First-principles data

Task: estimate the PBEsol result for orthorhombic BaCuF$_4$ [Cmc2$_1$].
Answer: largest local spin magnetic moment μ$_{spin}$ 0.720 Bohr magnetons

Q: What does r2SCAN give for a (110) surface slab of CdO (thickness ~9 Å, Ni replacing the outermost Cd atoms)?
A: The largest local spin magnetic moment μ$_{spin}$ is 1.546 Bohr magnetons.

Q: What does PBE give for a 2D sheet of rhombohedral FeBr$_3$ [R-3] (number of layers: 2)?
A: The largest local spin magnetic moment μ$_{spin}$ is 3.713 Bohr magnetons.

In experiments on CoCl2 (R-3m), the ordered moment is 3.15 μB (for Co, 4.2 K).
Task: estimate the HSEsol result for CoCl2 [P-3m1].
Answer: largest local spin magnetic moment μ$_{spin}$ 2.658 Bohr magnetons

Task: estimate the r2SCAN result for N at the O position (NO) (site 1 of 4) in tetragonal HfZrSi$_2$O$_8$ [P-4m2] (doped with 12.5% nitrogen) (remark: doubtful).
Answer: largest local spin magnetic moment μ$_{spin}$ 0.579 Bohr magnetons

Task: estimate the PBEsol result for a (110) surface slab of BeFeNiSi (thickness ~8 Å, Zn replacing the outermost Be atoms) (remark: doubtful).
Answer: largest local spin magnetic moment μ$_{spin}$ 0.823 Bohr magnetons

Task: estimate the AM05 result for rhombohedral TiVO$_3$ [R3c] (remark: not the ground state; doubtful: the moment doesn't fit the electron count, so bands are partly filled on this k-mesh).
Answer: largest local spin magnetic moment μ$_{spin}$ 2.043 Bohr magnetons

Q: What does r2SCAN give for rhombohedral LiLa$_2$FeO$_6$ [R-3]?
A: The largest local spin magnetic moment μ$_{spin}$ is 2.545 Bohr magnetons.

Q: What does PBEsol give for Ag at the Ni position (AgNi) (16-fold site) in C15b ZrNi$_5$ (doped with 5% silver)?
A: The largest local spin magnetic moment μ$_{spin}$ is 0.089 Bohr magnetons.

Task: estimate the r2SCAN result for cubic CsTlAgTiF$_6$ [F-43m].
Answer: largest local spin magnetic moment μ$_{spin}$ 0.846 Bohr magnetons

Q: What does PBE give for tetragonal CoCuAl$_2$(110) [P4/mmm] (film 6.1 angstroms in thickness) (remark: doubtful)?
A: The largest local spin magnetic moment μ$_{spin}$ is 0.332 Bohr magnetons.

Q: What does PBEsol give for orthorhombic FeNiF$_4$ [Cmmm] (remark: doubtful: the moment doesn't fit the electron count, so bands are partly filled on this k-mesh)?
A: The largest local spin magnetic moment μ$_{spin}$ is 3.639 Bohr magnetons.

Task: estimate the LAK result for VHfZrNbO8 [I-4].
Answer: largest local spin magnetic moment μ$_{spin}$ 1.835 Bohr magnetons

Task: estimate the PBEsol result for Ta at the Nb position (Ta$_\text{Nb}$) in monoclinic VNbAs$_2$Cl$_2$ [P2/m] (substitution level 1/4) (remark: doubtful: the cell may not be fully relaxed).
Answer: largest local spin magnetic moment μ$_{spin}$ 1.386 Bohr magnetons

Q: What does HSE06 give for monoclinic IrWO$_5$ [Pm]?
A: The largest local spin magnetic moment μ$_{spin}$ is 0.552 Bohr magnetons.

Task: estimate the PBEsol result for rhombohedral LiFe$_6$Ge$_4$(0001) [R-3m] (film 19.2 angstroms in thickness).
Answer: largest local spin magnetic moment μ$_{spin}$ 1.995 Bohr magnetons

Task: estimate the LDA result for a neutral Al vacancy (next to 1 As and 3 P) in Al2AsP [P3m1] (32-atom cell).
Answer: largest local spin magnetic moment μ$_{spin}$ 0.115 Bohr magnetons

Q: What does PBEsol+U give for rhombohedral Ni$_6$MnO$_8$ [R-3m]?
A: The largest local spin magnetic moment μ$_{spin}$ is 3.052 Bohr magnetons.

Q: What does PBEsol give for a neutral vacant P site (VP) in CuPt-ordered GaP$_{0.5}$As$_{0.5}$ (28-atom supercell)?
A: The largest local spin magnetic moment μ$_{spin}$ is 0.071 Bohr magnetons.

Q: What does PBE+D3(BJ) give for Mn2FeO6 [Cmce] (remark: not the ground state)?
A: The largest local spin magnetic moment μ$_{spin}$ is 2.783 Bohr magnetons.

Task: estimate the WC result for tetragonal Ni$_6$AlSi [P4/mmm].
Answer: largest local spin magnetic moment μ$_{spin}$ 0.142 Bohr magnetons

Measurements on RbNiCl3 (P63/mmc) find an ordered moment of 1.6 μB (for Ni, extrapolated to 0 K).
Task: estimate the optB88-vdW result for RbNiCl3 [P63/mmc] (remark: not the ground state).
Answer: largest local spin magnetic moment μ$_{spin}$ 1.431 Bohr magnetons

Q: What does PBEsol give for monoclinic Ca$_2$Ti$_2$MnO$_8$(110) [C2/m] (film 15.6 angstroms in thickness)?
A: The largest local spin magnetic moment μ$_{spin}$ is 2.389 Bohr magnetons.

Task: estimate the PBE result for the neutral Li interstitial (Li$_\text{i}$) in zinc-blende ScN (32-atom supercell).
Answer: largest local spin magnetic moment μ$_{spin}$ 0.042 Bohr magnetons

Task: estimate the PBEsol result for a neutral vacant O site (VO) (site 1 of 2) in monoclinic Na$_5$ReO$_6$ [C2/m] (36-atom supercell) (remark: doubtful).
Answer: largest local spin magnetic moment μ$_{spin}$ 0.333 Bohr magnetons

Task: estimate the r²SCAN+rVV10 result for a 2D sheet of orthorhombic VOCl [Pmmn] (1L).
Answer: largest local spin magnetic moment μ$_{spin}$ 1.871 Bohr magnetons

Task: estimate the mBJ result for ZrVS4 [Pc].
Answer: largest local spin magnetic moment μ$_{spin}$ 1.041 Bohr magnetons

Q: What does r²SCAN+rVV10 give for Nb at the Zr position (NbZr) in trigonal ordered Hf$_{0.5}$Zr$_{0.5}$S$_2$ [P-3m1] (substitution level 1/9)?
A: The largest local spin magnetic moment μ$_{spin}$ is 0.333 Bohr magnetons.

Q: What does PBE give for the (101) surface of EuCo2Si2 [I4/mmm] (3.6 Å film)?
A: The largest local spin magnetic moment μ$_{spin}$ is 6.531 Bohr magnetons.

Task: estimate the r2SCAN result for the (11-20) surface of Mn2SeTe [R3m] (8.5 Å film) (remark: not the ground state).
Answer: largest local spin magnetic moment μ$_{spin}$ 4.346 Bohr magnetons

Experiment gives FePS3 (C2/m) an ordered moment of 4.52 μB (monoclinic layered, single crystal, for Fe, 2 K, single-crystal neutron diffraction).
Q: What does LDA give for monoclinic FePS$_3$ [C2/m]?
A: The largest local spin magnetic moment μ$_{spin}$ is 2.865 Bohr magnetons.

Task: estimate the rev-vdW-DF2 result for a 2D sheet of orthorhombic CrOBr [Pmmn] (1L).
Answer: largest local spin magnetic moment μ$_{spin}$ 2.838 Bohr magnetons